Simulation summary

Calculations on TiNbSn2As2 in P4mm, No. 99 with HSE06 yield an atomic volume of 19.6 Å³/atom.

With rev-vdW-DF2, we obtain for BN in F-43m, No. 216 an atomic volume of 5.9 Å³/atom. Experimentally, it has a volume of 5.91 Å³/atom (diffraction).

With LDA, we obtain for Zn2P in Fm-3m, No. 225 an atomic volume of 16.2 Å³/atom.

With vdW-DF3-opt2, we obtain for SrFePtP2 in I-4m2, No. 119 an atomic volume of 17.7 Å³/atom.

Calculations on ZrNbCO in P4/mmm, No. 123 with PBEsol yield an atomic volume of 11.4 Å³/atom.

Calculations on tetragonal PbTiO3 with PBEsol yield an atomic volume of 12.7 Å³/atom. As measured, PbTiO3 (P4mm) has a volume of 12.67 Å³/atom (158 K, diffraction).

Calculations on CaMg2Ga4 in I4/mmm with BEEF-vdW yield an atomic volume of 21.1 Å³/atom.

With HSE06, we obtain for Ca4BiTe2Br in I4/mmm, No. 139 an atomic volume of 32.4 Å³/atom.

With PBEsol, we obtain for Ga8Sb7As in F-43m an atomic volume of 27.8 Å³/atom.

Calculations on GaAl2P3 in P3m1 with GFN1-xTB (tight binding) yield an atomic volume of 21.8 Å³/atom.

With PET-OMAD-S (machine-learned potential), we obtain for Sr2CuGe in Amm2, No. 38 an atomic volume of 27.7 Å³/atom.

With LDA, we obtain for GeH3Cl in Cmc21, No. 36 an atomic volume of 13.7 Å³/atom.